r²SCAN run on SrPbHf2O6 in Pmma, #51, Pmma chemical order, 67% hetero-pairs finished: formation energy per atom = -3.30 eV atom⁻¹
r²SCAN run on K2Sn4SeS7 in P1, #1, (010) in-plane biaxial strain of +2% finished: calculated direct band gap = 2.276 eV
r2SCAN+SOC run on Au5Al3 in Cmmm, #65 finished: formation energy per atom = -0.26 eV atom⁻¹
PBEsol run on MgZn4S4Te in Imm2, #44 finished: calculated E_g = 0.77 eV
PBEsol run on LiCa2AgP2 in P-6m2 finished: lowest zone-centre optic mode frequency (negative when imaginary) = 29.46 cm⁻¹
rMS-RPBEl run on NbWS3Se in R3m, #160 finished: electronic density of states near the Fermi level (within about 0.2 eV) = 0.449 states/eV per atom
HSE06 run on Ru3Co3Ni in I4mm, #107 finished: calculated E_g = 0.00 eV
PBEsol run on Mg2Cd3AgCu2 in C222, #21 finished: volume = 16.9 A^3/atom
PBEsol run on ZrHfPd2Si4 in Pm finished: calculated E_g = 0.00 eV
PBEsol run on MgWSe4 in P2/c finished: formation energy per atom = -0.42 eV atom⁻¹
HISS+SOC run on MgZr3N4 in Pm-3m, #221 finished: volume = 11.5 A^3/atom
BEEF-vdW run on PdAgZnAl in P42/mmc, #131 (remark: doubtful) finished: electronic density of states near the Fermi level (within about 0.4 eV) = 0.248 states/eV per atom
HSE06 run on H2V2O5 in C2/m, #12, (001) in-plane biaxial strain of +2.4% finished: maximum local spin moment = 1.026 μB
PBEsol run on FePtNi14 in Amm2, #38, (100) in-plane biaxial strain of -0.75% finished: unit-cell parameter a = 8.133 Å, b = 4.935 Å, unit-cell edge length c = 8.527 Å, density = 10.41 g cm⁻³, mean nearest-neighbour distance = 2.446 Å, shortest center-to-vertex distance in the Fe coordination polyhedron = 2.455 Å
PET-OMat-S (machine-learned potential) run on Ag3CuAl4 in Pmmm (remark: without LO-TO splitting) finished: maximum zone-center phonon frequency (no LO-TO splitting) = 288 cm⁻¹
PBEsol run on InAlN2 in Pca21, #29 finished: conduction-band effective mass = 0.19 m₀
TM run on ZrRuSi in P-62m, #189 finished: volume = 15.7 A^3/atom [measured: volume 15.78 Å³/atom (diffraction)]
AM05 run on LaAlF6 in Fm-3m, #225, uniaxial strain ε = +1% along [110] finished: volume = 18.0 A^3/atom
GFN1-xTB (tight binding) run on GeC in P3m1, -1% biaxial strain in the (0001) plane (remark: doubtful: it relaxed to a cell whose proportions differ from the given one's by over 8%) finished: volume = 13.0 A^3/atom
PBEsol run on rhombohedral Lu6MoO12 in R-3, -3% uniaxial strain along [0001] (remark: doubtful) finished: conduction-band effective mass = 3.73 m₀
r²SCAN run on Pb3Zn2S5 in I4/mmm, #139 finished: volume = 23.2 A^3/atom
AK13 run on OI-HfO2 finished: direction-averaged hole mass m_h (harmonic mean) = 2.494 m₀
PET-OMat-S (machine-learned potential) run on NiAu8 in I4/mmm, #139, uniaxial strain ε = +1% along [100] finished: strain energy = 0.122 meV atom⁻¹, σ (uniaxial, tension positive) = 0.161 GPa
r²SCAN run on YbFCl in P4/nmm, #129, external pressure of 6 GPa finished: absorption edge at α = 10 μm⁻¹ = 8.175 eV, reflectivity at 589 nm = 8.574 %, refractive index n (λ = 589 nm) = 1.828, absorption index k at 589 nm = 0.000, refractive index n (λ = 193 nm) = 2.091, absorption index k at 193 nm = 0.001
r2SCAN+rVV10 run on Hf2SSe3 in Pm, #6 finished: direction-averaged hole mass m_h (harmonic mean) = 0.290 m₀
rVV10 run on C3H5N9 in P-1, #2, (001) in-plane biaxial strain of -1% (remark: doubtful) finished: direction-averaged hole mass m_h (harmonic mean) = 5.392 m₀
RPA@PBEsol run on Mn2GeAl in P4/mmm (remark: doubtful: it includes the strain energy of another functional's geometry) finished: formation energy per atom = -0.09 eV atom⁻¹
r²SCAN run on LaNiO6Br in P312, #149, at the lattice parameters of LaNiO6I finished: net magnetization = 0.22 μB per atom
LDA run on Rh5PtNi4 in P3m1, #156, uniaxial strain ε = -3.6% along [0001] finished: net magnetization = 0.09 μB per atom
HSE06 run on Sc4AgNi2Hg in R-3m, #166 finished: calculated E_g = 0.00 eV
HSE06 run on CsRb2ReO4 in I-42m, #121 finished: density = 5.152 g cm⁻³, mean nearest-neighbour distance = 2.221 Å, unit-cell parameter a = 6.631 Å, unit-cell edge length c = 8.123 Å, mean Re-site bond distance (CN = 4) = 1.808 Å
HSE06 run on Ta5W3 in Im-3m finished: volume = 17.1 A^3/atom